Crystal; Symmetry; System; Theory; Result; experiment
zirconium ruthenium nitride ZrRuN2; No. 166; -; DFT (PBE); "unit-cell parameter a 3.318 Å; unit-cell parameter c 13.46 Å; mass per unit volume 8.553 g/cm³; average distance from each atom to its closest neighbor 2.199 Å; shortest N–neighbor distance in the first coordination shell 2.178 Å; longest N–neighbour distance in the first coordination sphere 2.265 Å"; -
tin lead selenide SnPb3Se4; No. 65; (001)-plane biaxial strain: +1.5%; DFT (PBE); "unit-cell parameter a 8.862 Å; lattice constant b 12.52 Å; unit-cell parameter c 4.312 Å; mass per unit volume 7.334 g/cm³; average distance from each atom to its closest neighbor 3.083 Å; shortest Se–neighbor distance in the first coordination shell 3.059 Å"; -
PtAl2; I4/mmm; -2% biaxial strain in the (001) plane; DFT (PBE); "unit-cell parameter a 3.342 Å; unit-cell parameter c 7.997 Å; mass per unit volume 9.260 g/cm³; average distance from each atom to its closest neighbor 2.619 Å; shortest Pt–neighbor distance in the first coordination shell 2.693 Å; longest Pt–neighbour distance in the first coordination sphere 2.707 Å"; unstrained PtAl2 (Fm-3m): density = 7.963 g/cm³ (X-ray)
yttrium indium nitride Y2InN3; No. 164; under 10 GPa; DFT (PBEsol); "unit-cell parameter a 3.361 Å; unit-cell parameter c 7.964 Å; mass per unit volume 7.131 g/cm³; average distance from each atom to its closest neighbor 2.342 Å; shortest In–neighbor distance in the first coordination shell 2.331 Å; longest In–neighbour distance in the first coordination sphere 2.331 Å"; -
lanthanum yttrium scandium oxide LaYSc2O6; No. 6; under 3 GPa; DFT (PBE); "unit-cell parameter a 6.055 Å; lattice constant b 3.622 Å; unit-cell parameter c 6.183 Å; mass per unit volume 5.077 g/cm³; average distance from each atom to its closest neighbor 2.124 Å; shortest Sc–neighbor distance in the first coordination shell 1.946 Å"; -
manganese chromium sulfide MnCr2S4; No. 12; +2.4% uniaxial deformation along [010]; DFT (PBEsol); "unit-cell parameter a 12.34 Å; lattice constant b 3.493 Å; unit-cell parameter c 5.903 Å; mass per unit volume 4.255 g/cm³; average distance from each atom to its closest neighbor 2.354 Å; shortest Mn–neighbor distance in the first coordination shell 2.412 Å"; -
hafnium tin oxide Hf3SnO8; No. 38; -1.5% uniaxial deformation along [001]; DFT (PBE); "unit-cell parameter a 3.579 Å; lattice constant b 7.246 Å; unit-cell parameter c 10.46 Å; mass per unit volume 9.573 g/cm³; average distance from each atom to its closest neighbor 2.054 Å; shortest Sn–neighbor distance in the first coordination shell 2.053 Å"; -
bismuth vanadium sulfide BiVS4; No. 187; spin-restricted; PBE+D3(BJ); "unit-cell parameter a 3.459 Å; unit-cell parameter c 11.27 Å; mass per unit volume 5.522 g/cm³; average distance from each atom to its closest neighbor 2.559 Å"; -
TaSbO5; I4mm; -; DFT (PBEsol); "unit-cell parameter a 5.298 Å; unit-cell parameter c 9.260 Å; mass per unit volume 4.890 g/cm³; average distance from each atom to its closest neighbor 1.902 Å; shortest O–neighbor distance in the first coordination shell 1.856 Å; longest O–neighbour distance in the first coordination sphere 1.926 Å"; -
ordered SrZr0.5Ti0.5O3; No. 225; +2% uniaxial deformation along [111]; DFT (PBEsol); "unit-cell parameter a 8.041 Å; mass per unit volume 5.245 g/cm³; average distance from each atom to its closest neighbor 2.137 Å; shortest Zr–neighbor distance in the first coordination shell 2.069 Å; longest Zr–neighbour distance in the first coordination sphere 2.069 Å; strain averaged over the two transverse directions -0.575 %"; -
ilmenite CdSnO3; -; (0001)-plane biaxial strain: -1%; DFT (PBEsol); "unit-cell parameter a 5.438 Å; unit-cell parameter c 15.16 Å; mass per unit volume 7.161 g/cm³; average distance from each atom to its closest neighbor 2.086 Å; shortest O–neighbor distance in the first coordination shell 2.052 Å; longest O–neighbour distance in the first coordination sphere 2.220 Å"; "unstrained CdSnO3 (ilmenite, R-3): a = 5.453, c = 14.96 Å (298 K); unstrained CdSnO3 (perovskite type, Pnma): density = 7.615 g/cm³ (X-ray cell volume)"
lead zirconium titanium oxide Pb3ZrTi2O9; No. 6; -; DFT (PBEsol); "unit-cell parameter a 5.794 Å; lattice constant b 3.962 Å; unit-cell parameter c 8.935 Å; mass per unit volume 7.993 g/cm³; average distance from each atom to its closest neighbor 2.019 Å; ∠(a, c) of the conventional cell 105.3 degrees"; -
Er-Co-Ga compound Er2CoGa8; No. 123; -; DFT (PBE); "unit-cell parameter a 4.222 Å; unit-cell parameter c 11.07 Å"; a = 4.195, c = 10.96 Å (Ho2CoGa8 type)
Ag-Cu-Sn compound Ag5CuSn2; No. 25; (100)-plane biaxial strain: -2%; DFT (PBEsol); "unit-cell parameter a 4.817 Å; lattice constant b 5.705 Å; unit-cell parameter c 4.998 Å; mass per unit volume 10.16 g/cm³; average distance from each atom to its closest neighbor 2.817 Å; shortest Sn–neighbor distance in the first coordination shell 2.830 Å"; -
ordered PtGe0.25Si0.75; No. 36; (001)-plane biaxial strain: -1%; DFT (r2SCAN); "unit-cell parameter a 7.205 Å; lattice constant b 11.90 Å; unit-cell parameter c 5.710 Å; mass per unit volume 12.72 g/cm³; average distance from each atom to its closest neighbor 2.429 Å; shortest Pt–neighbor distance in the first coordination shell 2.415 Å"; -
Ni-Ag-In compound Ni2AgIn; No. 187; (0001)-plane biaxial strain: +1.5%; DFT (PBEsol); "unit-cell parameter a 5.079 Å; unit-cell parameter c 8.651 Å; mass per unit volume 8.767 g/cm³; average distance from each atom to its closest neighbor 2.574 Å; shortest In–neighbor distance in the first coordination shell 2.594 Å; longest In–neighbour distance in the first coordination sphere 3.286 Å"; -
Ba2Ti2Fe2As4O; No. 139; -; DFT (PBEsol); "unit-cell parameter a 3.987 Å; unit-cell parameter c 26.47 Å; mass per unit volume 6.296 g/cm³; average distance from each atom to its closest neighbor 2.474 Å; shortest Fe–neighbor distance in the first coordination shell 2.300 Å; longest Fe–neighbour distance in the first coordination sphere 2.300 Å"; a = 4.028, c = 27.344 Å (298 K, diffraction)
ordered Ba0.5Sr0.5Zr0.5Ti0.5O3; No. 25; +1.5% uniaxial deformation along [001]; DFT (PBE); "unit-cell parameter a 5.737 Å; lattice constant b 5.744 Å; unit-cell parameter c 4.273 Å; mass per unit volume 5.426 g/cm³; average distance from each atom to its closest neighbor 2.122 Å; shortest Ba–neighbor distance in the first coordination shell 2.852 Å"; -
ordered Sc0.5In0.25Al0.25N; No. 10; -; DFT (PBE); "unit-cell parameter a 5.405 Å; lattice constant b 3.188 Å; unit-cell parameter c 5.519 Å; mass per unit volume 5.332 g/cm³; average distance from each atom to its closest neighbor 2.196 Å; ∠(a, c) of the conventional cell 109.5 degrees"; -
lithium silver tantalum oxide LiAgTa2O6; No. 146; (0001)-plane biaxial strain: -1%; DFT (PBEsol); "unit-cell parameter a 5.291 Å; unit-cell parameter c 13.97 Å; mass per unit volume 8.426 g/cm³; average distance from each atom to its closest neighbor 1.990 Å; shortest Ta–neighbor distance in the first coordination shell 1.938 Å; longest Ta–neighbour distance in the first coordination sphere 2.047 Å"; -
NbMoSSe3; No. 156; (0001)-plane biaxial strain: +1%; rev-vdW-DF2; "unit-cell parameter a 3.372 Å; unit-cell parameter c 12.68 Å; mass per unit volume 6.090 g/cm³; average distance from each atom to its closest neighbor 2.539 Å; shortest Mo–neighbor distance in the first coordination shell 2.448 Å; longest Mo–neighbour distance in the first coordination sphere 2.564 Å"; -
cerussite (PbCO3); -; -; DFT (PBE); "unit-cell parameter a 6.283 Å; lattice constant b 5.237 Å; unit-cell parameter c 8.568 Å; mass per unit volume 6.296 g/cm³; average distance from each atom to its closest neighbor 1.563 Å; shortest Pb–neighbor distance in the first coordination shell 2.607 Å"; a = 6.147, b = 5.183, c = 8.499 Å (diffraction, on the paper's own axes), density = 6.582 g/cm³ (cerussite, 299 K, X-ray)
NaYGe2O6; No. 123; -; DFT (PBEsol); "unit-cell parameter a 3.724 Å; unit-cell parameter c 7.536 Å; mass per unit volume 5.611 g/cm³; average distance from each atom to its closest neighbor 2.009 Å; shortest Na–neighbor distance in the first coordination shell 2.633 Å; longest Na–neighbour distance in the first coordination sphere 2.804 Å"; -
niobium nitride NbN; No. 225; -; DFT (PBEsol); "unit-cell parameter a 4.378 Å; mass per unit volume 8.462 g/cm³; average distance from each atom to its closest neighbor 2.189 Å"; a = 4.392 Å (NaCl type), density = 8.3 g/cm³ (δ, cubic)